DFT-r2SCAN run on Rb6AlSb3 in P21/m, silicon-on-aluminum substitution (Si_Al), site fraction 1/4 (remark: doubtful: the moment doesn't fit the electron count, so bands are partly filled on this k-mesh) finished: computed widest gap in the density of states around E_F = 0.572 eV, computed energy of the lowest unoccupied state relative to the highest occupied state = 0.000 eV
DFT (LDA) run on Ga2Al3N5 in I4/mmm finished: computed widest gap in the density of states around E_F = 1.904 eV, computed energy of the lowest unoccupied state relative to the highest occupied state = 1.904 eV; vs experiment: Al0.6Ga0.4N (alloy, wurtzite, P63mc): band gap = 4.72 eV (film, 295 K, optical transmission)
DD-r²SCANH run on Cs5AgBr4 in I4/mmm, potassium-on-cesium substitution (K_Cs) (next to 6 Br), x_K = 10% finished: computed widest gap in the density of states around E_F = 3.177 eV, computed energy of the lowest unoccupied state relative to the highest occupied state = 3.177 eV
DFT-HSE06 run on ordered CuIn0.5Ga0.5Se2 in I-42m, zinc-on-gallium substitution (Zn_Ga), site fraction 1/4 finished: computed widest gap in the density of states around E_F = 0.890 eV, computed energy of the lowest unoccupied state relative to the highest occupied state = 0.000 eV
r²SCAN+rVV10 run on WAlO4 in C2/m, bromine-on-oxygen substitution (Br_O) (site 2 of 3), site fraction 1/24 finished: computed widest gap in the density of states around E_F = 1.026 eV, computed energy of the lowest unoccupied state relative to the highest occupied state = 0.129 eV
DFT-HSE06 run on ZrBrCl, 2D sheet finished: computed widest gap in the density of states around E_F = 1.089 eV, computed energy of the lowest unoccupied state relative to the highest occupied state = 1.089 eV
DFT-HSE06 run on BaLaNO in R3m, Hf substituting for La, 1 in 7 finished: computed widest gap in the density of states around E_F = 1.686 eV, computed energy of the lowest unoccupied state relative to the highest occupied state = 0.000 eV
GFN1-xTB (tight binding) run on TiS2 in I4/m finished: computed widest gap in the density of states around E_F = 0.410 eV, computed energy of the lowest unoccupied state relative to the highest occupied state = 0.410 eV; vs experiment: TiS2 (CdI2 type, P-3m1): band gap = 0.3 eV (single crystal)
GW (G0W0 from r²SCAN) run on Cd6Se5Te in Pmm2 finished: computed widest gap in the density of states around E_F = 1.198 eV, computed energy of the lowest unoccupied state relative to the highest occupied state = 1.198 eV
r²SCAN+rVV10 run on KBiO2 in C2/c, tin-on-bismuth substitution (Sn_Bi), site fraction 1/8 finished: computed widest gap in the density of states around E_F = 0.907 eV, computed energy of the lowest unoccupied state relative to the highest occupied state = 0.907 eV
r²SCANh run on Na3Tl2Br5 in C2/m, neutral Br vacancy (6-fold site), 30-atom cell finished: computed widest gap in the density of states around E_F = 2.621 eV, computed energy of the lowest unoccupied state relative to the highest occupied state = 0.736 eV, total spin moment m_s of the cell = 1 μ_B, largest atomic spin magnetic moment = 0.132 μ_B
DFT-r2SCAN run on RbBrCl2 in R-3m, neutral vacancy on the chlorine sublattice (V_Cl), 48 atoms per supercell finished: computed widest gap in the density of states around E_F = 1.374 eV, computed energy of the lowest unoccupied state relative to the highest occupied state = 1.374 eV